Calculated properties

Crystal	Space group	System	Theory	Remark	Result	lab value
InFe2Y2	P2/m	-	HSEsol	-	calculated band-gap energy 0.00 eV	-
smirnite (Bi2TeO5)	-	Al_{Te}, substituted fraction x = 1/4	HSE06+D3(BJ)	-	calculated largest energy gap near the Fermi level 1.611 eV; calculated energy separation between the highest filled and lowest empty states 1.498 eV; M_tot per cell 1 μ_B; largest on-site spin moment 0.227 μ_B	undoped Bi2TeO5 (Aem2): band gap 3.21 eV
SnCoGe	F-43m	(110) surface, 10.4 Å film	r2SCAN+rVV10	-	surface energy 1.27 J m-2	-
MgCd3Zn2Te2S4	Cm	-	DFT-r2SCAN	-	E_form -0.84 eV atom⁻¹	-
Ta2Ti3Ge3	P6_3/mcm	neutral V_{Ta}, relative to the pure elements, supercell of 32 atoms	DFT-r2SCAN	-	E_form 1.41 eV	-
Ag4Ti	C2/m	W_{Ti}, substituted fraction x = 1/6	DFT-HSE06	-	substitution energy E_sub 3.67 eV	-
Rh3Cu7	C2/m	(100) surface, 12.9 Å film	HSEsol	doubtful	DOS near E_F (about ±0.2 eV) 0.611 states/eV per atom	-
Ta2Al3	Fdd2	(100) surface, 6.8 Å film	DFT-PBEsol	-	surface energy 1.82 J m-2	-
ZnPd2Zr3	P4mm	neutral V_{Zn}, relative to the pure elements, supercell of 24 atoms	r2SCAN+SOC	-	E_form 1.60 eV	-
Ir5NbTa3	Imm2	-	DFT-r2SCAN	-	E_form -0.62 eV atom⁻¹	-
Ba4ScBi3O12	Im-3m	Pb substituting for Bi, 1 in 6	DFT-HSE06	-	substitution energy E_sub -0.07 eV	-
W3Ta5	P4/mmm	(110)-oriented surface, 11.4 Å thick layer	TASK	-	DOS near E_F (about ±0.2 eV) 0.764 states/eV per atom	-
Pt4NiCo3	I4/mmm	-	DFT-PBEsol	-	DOS near E_F (about ±0.4 eV) 1.261 states/eV per atom; near-E_F spin polarization -53.05 %; largest on-site spin moment 1.847 μ_B; spin-orbit-induced magnetic anisotropy energy (positive for an easy axis) 0.763 meV atom⁻¹; magnetocrystalline anisotropy energy density (positive for an easy axis) 9.470 MJ/m³; M_orb for the most magnetic atomic species 0.094 μ_B	-
Co3RhLa2As4	P-4m2	Sc_{La}, Sc doping level: 25%	DFT-PBEsol	-	lattice parameter a 4.136 Å; lattice constant c 9.420 Å; average distance from the dopant site to its 17 nearest neighbors 3.118 Å; relative change in mean atomic volume -2.541 %	-
Ta3Te4	P6_3/m	(0001)-oriented surface, 3.6 Å thick layer	DFT-HSE06	-	calculated band-gap energy 0.00 eV	-
ZrHf2C2	R-3m	-	r2SCAN+SOC	-	DOS near E_F (about ±0.4 eV) 0.463 states/eV per atom	-
BaCu2In	P63/mmc	(10-10) surface, 7.8 Å film	DFT-PBEsol	-	work function 3.04 eV	-
AlRu6Ti5	Immm	neutral H_{i}, 24 atoms per supercell	AM05	-	DOS near E_F (about ±0.4 eV) 0.273 states/eV per atom	-
Cu7Ni	P2/m	neutral V_{Cu} (site 4 of 5), 32-site supercell, μ_Ni at the Ni-rich limit	DFT-r2SCAN	-	E_form 1.24 eV	-
Ni4Pt3Co2Fe3	Pm	neutral Fe_{Co} (next to 4 Fe, 5 Ni and 3 Pt), 24 atoms per supercell	DFT-r2SCAN	-	DOS near E_F (about ±0.4 eV) 0.575 states/eV per atom; near-E_F spin polarization -45.12 %; M_tot per cell 34.98 μ_B; largest on-site spin moment 3.200 μ_B	-
Mg17Ba2	R-3m	neutral V_{Mg} (12-fold site), 38-site supercell, μ_Ba at the Ba-rich limit	DFT-HSE06	doubtful: it includes the strain energy of another functional's geometry	E_form 0.97 eV	-
Pt9AlSn2	P4/mmm	Zn substituting for Pt (site 3 of 4), 1 in 36	DFT-PBEsol	-	substitution energy E_sub 0.01 eV	-
In2B2PAs3	Cm	(010)-oriented surface, 7.5 Å thick layer	DFT-PBEsol	-	surface energy 0.32 J m-2	-
TiTa2Si2C5	P3m1	Ge_{C} (next to 4 Si), substituted fraction x = 1/15	DFT-r2SCAN	-	DOS near E_F (about ±0.4 eV) 0.280 states/eV per atom	-